| crystal | space group | measured | functional | calculated band gap [eV] |
|---|---|---|---|---|
| AlGaO₃ | R32 | AlGaO3 (alloy, R-3c): band gap = 6.45 eV (film, XPS energy-loss onset) | GW (G0W0 from PBEsol) | 6.35 |